DFT results

With DFT (PBE), we obtain for ordered In₀.₅Ga₀.₅N (P3m1, No. 156) an average volume per atom of 14 Å^3/atom.
With DFT (PBE), we obtain for ScGaIn₂N₄ (P4̄2m, No. 111) an average volume per atom of 15 Å^3/atom.
Calculations on MgZnSi₂O₆ (Cm, No. 8) ((100) plane strained biaxially by +0.5%) with rigid-ion Morse (force field) yield an average volume per atom of 10 Å^3/atom.
With PET-OMat-S (machine-learned potential), we obtain for Hg₂Cd₂S₃Se (P3m1, No. 156) an average volume per atom of 27 Å^3/atom.
With PET-MAD-S 1.6 (machine-learned potential), we obtain for In3AlN2As2 (R3m) an average volume per atom of 20 Å^3/atom.
With DFT (PBEsol), we obtain for WTiO₄ (Cmmm, No. 65) (at a pressure of 2.5 GPa) an average volume per atom of 11 Å^3/atom.
Calculations on CdO (Fm-3m) with DFT (PBEsol) yield an average volume per atom of 13 Å^3/atom. In experiments on it, the volume is 12.94 Å³/atom (diffraction).
Calculations on ordered Ta₀.₂Nb₀.₈C (R3̄m, No. 166) (at a pressure of 12 GPa) with MACE-MPA-0 (machine-learned potential) yield an average volume per atom of 11 Å^3/atom.
Calculations on ordered Ga₀.₅Al₀.₅As (P3m1, No. 156) with MACE-MPA-0 (machine-learned potential) yield an average volume per atom of 24 Å^3/atom.
Calculations on Ta2NbSbO10 (Pmm2) with r2SCAN meta-GGA yield an average volume per atom of 12 Å^3/atom.
With rev-vdW-DF2, we obtain for W₂Mo₂SeTe₇ (P3m1, No. 156) ((0001) plane strained biaxially by -1%) an average volume per atom of 24 Å^3/atom.
Calculations on WGeSi₂O₈ (P3m1, No. 156) with DFT (PBEsol) yield an average volume per atom of 22 Å^3/atom.